Calculated properties

AlN4Sc2Y [C2/m, monoclinic]
functional: DFT (PBE)
a: 10.61 Å
b lattice parameter: 3.198 Å
c: 5.589 Å
ρ: 4.647 g/cm^3
mean nearest-neighbour (NN) spacing: 2.206 Å
average distance d_avg from Al to the 6 nearest atoms: 2.209 Å

In3Al2GaSe6, sheet
functional: PET-MAD-S 1.6 (machine-learned potential)
ΔE_f: -0.72 eV atom⁻¹

β-Ge3N4 [P63/m]
functional: PET-MAD-S 1.6 (machine-learned potential)
cell volume per atom: 12.3 Å³/atom

MnV2 [P-3m1, trigonal]
functional: DFT (PBE)
lowest zone-center optical phonon frequency (negative if imaginary): 254.2 cm⁻¹

polar orthorhombic zirconium oxide
functional: rigid-ion Morse (force field)
cell volume per atom: 11.4 Å³/atom
experiment: volume = 11.28 Å³/atom (diffraction)

ordered AlAs0.5Sb0.5(11-20) surface [R3m, rhombohedral], 10.4 Å film
functional: revTPSS
electron affinity (EA): 4.56 eV

NaGa4 [I4/mmm], neutral B interstitial, 25-atom cell
functional: DFT (PBEsol)
displacement d_max of the most displaced host atom: 0.552 Å

ordered Ge1.5Sn0.5SiN4 [P1, triclinic]
functional: DFT-LDA
effective mass of electrons: 0.29 m0

Sr2CuO3 (distrontium cuprate) [Immm, orthorhombic], (001) surface, 6.4 Å film
functional: DFT (PBE)
remark: doubtful
N(E) within ~0.2 eV of E_F: 0.117 states/eV per atom

Si4TaTi [F222, orthorhombic]
functional: PET-OMat-S (machine-learned potential)
ΔE_f: -0.52 eV atom⁻¹

SSb2SeTe(010) surface [P21/m, monoclinic], 6.1 Å film
functional: HSEsol
remark: doubtful: the cell's symmetry or starting geometry may have kept it from a lower structure
calculated energy band gap: 0.24 eV

CuO2Sr [Cmcm, orthorhombic], P-on-O substitution (3-fold site), 25% P
functional: DFT (PBE)
a: 3.611 Å
b lattice parameter: 19.79 Å
c: 3.748 Å
average of the 3 shortest interatomic distances from the doping site: 2.211 Å
atomic volume change ΔΩ/Ω_0: 13.10 %

FeNi(11-20) surface [R-3m, rhombohedral], 4.9 Å film
functional: DFT (PBEsol)
magnetic moment per atom: 1.70 μ_B/atom

ordered Mg0.5Zn0.5Te [P3m1, trigonal], neutral Zn vacancy, 36-atom cell
functional: DFT (PBEsol)
average displacement of first-nearest-neighbor atoms away from the defect site: -0.105 Å
displacement d_max of the most displaced host atom: 0.375 Å

Pb3SSeTe(11-20) surface [P3m1, trigonal], 4.3 Å film
functional: HSE06@PBE
calculated E_g (direct): 2.081 eV

CdIn2Se4 (cadmium indium selenide) [I-42m, tetragonal], (101) surface, 10.6 Å film
functional: DFT (PBE)
electron affinity (EA): 4.74 eV